First-principles data

Ta-Al compound Ta₄Al (I4/m); SevenNet-0 (machine-learned potential) (remark: doubtful: it relaxed to a cell whose proportions differ from the given one's by over 8%); average volume per atom 18 Å3/atom
Ti3Zn (I4/mmm); BEEF-vdW; minimum optical phonon frequency ω_min at the Γ point (imaginary modes negative) 163.1 1/cm
Rh-In compound RhIn₂ (Fm-3m); PET-MAD-S 1.6 (machine-learned potential) (remark: doubtful); total energy with respect to the I4/mcm structure 27.51 meV atom⁻¹
calcium bismuth antimonide Ca₂BiSb₂ (Immm), -1.2% (100) biaxial strain; PET-MAD-S 1.6 (machine-learned potential); minimum optical phonon frequency ω_min at the Γ point (imaginary modes negative) 55.14 1/cm
calcite CaCO₃; hybrid DFT (HSE06); computed band gap 7.1 eV
gallium aluminum phosphide GaAl₅P₆ (C222); hybrid DFT (HSE06); computed band gap 2.3 eV
Sc-Co-Ag compound ScCo₂Ag (P4/mmm); DFT-PBEsol; E_form 0.0 eV/atom
Ni-Cu-Al compound NiCu₂Al (F-43m); r2SCAN+rVV10; D(E) averaged from about 0.2 eV below to about 0.2 eV above EF 0.380 states/eV per atom; average electron speed at the Fermi level 8.481 10⁵ m/s
purple plague (AuAl2) (Fm-3m), -1% biaxial strain in the (111) plane; HSEsol+SOC; D(E) averaged from about 0.2 eV below to about 0.2 eV above EF 0.251 states/eV per atom; average electron speed at the Fermi level 11.63 10⁵ m/s; energy relative to the unstrained structure 1.375 meV atom⁻¹; average in-plane normal stress (+ tensile, − compressive) -1.585 GPa
Cu₃RbSSe (P3m1); DFT (r2SCAN); hole effective mass (harmonic mean over directions) 0.622 m₀
Hf2RuRh (Fm-3m); SG4; average volume per atom 17 Å3/atom
Ag9Au (P4/mmm); hybrid DFT (HSE06); average volume per atom 18 Å3/atom
Ta-Ti-Au compound TaTiAu₈ (Cmmm); PET-OMAD-S (machine-learned potential) (remark: without LO-TO splitting); highest phonon wavenumber at q = 0 (without LO–TO splitting) 235 1/cm
Mg3Zr2 (R-3m); hybrid DFT (HSE06); average volume per atom 23 Å3/atom
Au2HgSnTeSe3 (Cm); HLE17; D(E) averaged from about 0.2 eV below to about 0.2 eV above EF 0.070 states/eV per atom
TaIn₂AsO₈ (Cmmm); hybrid DFT (HSE06); computed band gap 2.9 eV
calcium titanium sulfide CaTi₂S₅ (C2); hybrid DFT (HSE06); E_form -1.5 eV/atom
BaAgSi (P63/mmc); BLYP; E_form -0.4 eV/atom
Al₄NP₃ (Amm2); GFN1-xTB (tight binding) (remark: without LO-TO splitting); highest phonon wavenumber at q = 0 (without LO–TO splitting) 435 1/cm
calcium cobalt germanide CaCo₂Ge₂ (I4/mmm); DFT-PBEsol; density 6.441 g/cm^3; average nearest-neighbor distance 2.458 Å; a-axis lattice constant 3.912 Å; c-axis length 10.21 Å; average distance from the Ca site to its 22 nearest neighbors 3.341 Å [experiment: a = 4, c = 10.33 Å]
gallium antimonide GaSb, +2.4% (111) biaxial strain; sX-LDA (remark: doubtful: the gap is so narrow that the bands may be crossed or inverted); computed smallest direct gap 0.182 eV [experiment: unstrained GaSb (cubic, F-43m): band gap = 0.7 eV (300 K)]
Ga (Cmcm); DFT-PBEsol (remark: doubtful); b-axis lattice constant 7.949 Å [experiment: a = 2.9, b = 8.13, c = 3.17 Å (257 K, diffraction, on the paper's own axes)]
Ta-Sn compound Ta₃Sn (P4/mmm); DFT-PBEsol; product of resistivity and electron mean free path in the ab plane 13.90 10⁻¹⁶ Ω m²; ρλ product along [001] 8.895 10⁻¹⁶ Ω m²
calcium hafnium vanadium antimonide Ca₂HfVSb₄ (P2/m); r2SCAN+SOC; D(E) averaged from about 0.2 eV below to about 0.2 eV above EF 0.450 states/eV per atom; largest local magnetic moment (spin contribution) 2.088 Bohr magnetons; largest magnitude of the atomic orbital moment μL 0.034 Bohr magnetons
hafnium zirconium sulfide Hf₃ZrS₈ (P2/m); DFT (r2SCAN); density 5.482 g/cm^3; average nearest-neighbor distance 2.518 Å; b-axis lattice constant 3.701 Å; interaxial angle β in the conventional cell 90.03 degrees; average distance from the S site to its 3 nearest neighbors 2.544 Å
CaIrB (P-6m2); PET-OMat-S (machine-learned potential); VRH shear modulus G 38.12 GPa; polycrystalline Young's modulus (Hill) 101.3 GPa; elastic tensor component C11 206.1 GPa; elastic tensor component C12 130.3 GPa; elastic tensor component C13 43.27 GPa; elastic tensor component C33 116.9 GPa
Au-Ag compound AuAg₃ (I4/mmm), -1% (001) biaxial strain; MACE-MPA-0 (machine-learned potential); average volume per atom 18 Å3/atom
tungsten molybdenum telluride W₃MoTe₈ (P-6m2); DFT (LDA); average volume per atom 24 Å3/atom
HfAlC2 (P4/mmm); revTPSS; average volume per atom 11 Å3/atom
cadmium telluride CdTe (R3m); DFT-PBEsol (remark: without LO-TO splitting); highest phonon wavenumber at q = 0 (without LO–TO splitting) 159 1/cm [experiment: CdTe (F-43m): highest zone-centre phonon = 141 cm⁻¹ (Raman scattering)]
LuCo2Ge2 (Fmmm); DFT-PBEsol; average volume per atom 15 Å3/atom
SiC (P3m1), -1.5% biaxial strain in the (11-20) plane; DFT-PBEsol; average volume per atom 10 Å3/atom [experiment: unstrained SiC (24-layer polytype, R3m): volume = 10.37 Å³/atom (diffraction)]